According to r2SCAN meta-GGA, WRh4Al3 (I4/mmm) has a volume per atom of 14.0 Å3/atom.
At the PET-OMat-S (machine-learned potential) level, Y2TaCo2 (Immm) shows a volume per atom of 19.4 Å3/atom.
At the rev-vdW-DF2 level, PdAg (Pmmn) shows a volume per atom of 16.3 Å3/atom.
According to MACE-MPA-0 (machine-learned potential), MgAl2O4 (Cmce) has a volume per atom of 10.7 Å3/atom. In experiments on MgAl2O4 (Fd-3m), the volume is 9.45 Å³/atom (diffraction).
According to optB88-vdW, SnSeTe (C2/m) has a volume per atom of 30.0 Å3/atom.
According to DFT (PBEsol), RbCrTeO6 (P312) (P = 15 GPa) has a volume per atom of 12.4 Å3/atom.
According to DFT-LDA, CuInF4 (P-43m) (at 4 GPa) has a volume per atom of 15.2 Å3/atom.
According to r2SCAN+rVV10, MoMnAs (P-43m) has a volume per atom of 15.2 Å3/atom.
According to PET-MAD-S 1.6 (machine-learned potential), Y4BiTe3 (Pmmm) has a volume per atom of 29.8 Å3/atom.
At the MACE-MPA-0 (machine-learned potential) level, Cu5Zn2Ga (I4/mmm) (+3.6% [110] uniaxial strain) shows a volume per atom of 12.9 Å3/atom.
At the r2SCAN meta-GGA level, Cd3Zn3SSe5 (Cm) shows a volume per atom of 25.1 Å3/atom.
According to r2SCAN+SOC, Y8C2BiSb3 (Amm2) has a volume per atom of 25.9 Å3/atom.
According to r2SCAN meta-GGA, La3Ni2N6 (I4/mmm) has a volume per atom of 13.3 Å3/atom.
At the r2SCAN meta-GGA level, SnGeCSi5 (P222) shows a volume per atom of 19.0 Å3/atom.
At the r2SCAN+D3(BJ)-ATM+SOC level, LiBSe2 (I-42d) shows a volume per atom of 17.5 Å3/atom.
According to PET-MAD-S 1.6+D3(BJ) (machine-learned potential), C6Cl6 (P21/c) has a volume per atom of 18.4 Å3/atom.
At the PET-OMAD-S+D3(BJ) (machine-learned potential) level, C38H40Cl6N6O2S2 (P-1) (P = 2 GPa) shows a volume per atom of 9.1 Å3/atom. Experimentally, C38H40Cl6N6O2S2 (P-1) at ambient pressure has a volume of 11.05 Å³/atom (173 K, diffraction).
At the DFT-LDA level, AsCl3 (R-3) (P = 2 GPa) (remark: doubtful: it relaxed to a cell whose proportions differ from the given one's by over 8%) shows a volume per atom of 22.1 Å3/atom.
According to HSE06 hybrid DFT, In8As7Sb (P-4m2) has a volume per atom of 29.2 Å3/atom.
According to HSE06+D3, C7H5Br2NO2 (P-1) (P = 4.5 GPa) has a volume per atom of 10.2 Å3/atom. Experimentally, C7H5Br2NO2 (P-1) at ambient pressure has a volume of 12.35 Å³/atom (293 K, diffraction).
According to r2SCAN meta-GGA, Ca3SnNb2O9 (P-3m1) has a volume per atom of 12.9 Å3/atom.
At the SevenNet-0 (machine-learned potential) level, CsSnF3 (R3c) shows a volume per atom of 23.9 Å3/atom. In the lab, CsSnF3 (P21/c) shows a volume of 22.72 Å³/atom (296 K, diffraction).
According to DFT (PBEsol), Cu2GeSe3 (Cm) has a volume per atom of 21.4 Å3/atom. Experimentally, Cu2GeSe3 (Cc) has a volume of 21.48 Å³/atom (293 K, diffraction).
According to SevenNet-0 (machine-learned potential), Heusler FeCo2Ga (P = 4.5 GPa) has a volume per atom of 11.4 Å3/atom. In the lab, FeCo2Ga (Fm-3m) at ambient pressure shows a volume of 11.80 Å³/atom (diffraction).
According to MACE-MPA-0 (machine-learned potential), InGa3BP5 (R3m) ((11-20) biaxial strain, ε = -1.5%) has a volume per atom of 19.7 Å3/atom.
At the rVV10 level, WSnTe4 (Cm) shows a volume per atom of 29.1 Å3/atom.
According to rVV10, C10H8Br2F2Sb2Pt (P-1) ((100) biaxial strain, ε = -1%) has a volume per atom of 13.4 Å3/atom.
According to DFT (PBEsol), PbSn2HgSe4 (Imma) (Imma-type order, 46% pairs of dissimilar atoms) has a volume per atom of 26.0 Å3/atom.
At the HSE12 level, Ru7Co (Fm-3m) ((001) biaxial strain, ε = +0.8%) shows a volume per atom of 12.9 Å3/atom.
At the Stillinger-Weber (force field) level, Cd2HgZnTe4 (Pm) shows a volume per atom of 32.4 Å3/atom.
According to rev-vdW-DF2, TaSn4S10 (P-3m1) has a volume per atom of 22.2 Å3/atom.
According to DFT (PBEsol), NaAc2RuSe6 (Fm-3m) (remark: not the ground state) has a volume per atom of 24.5 Å3/atom.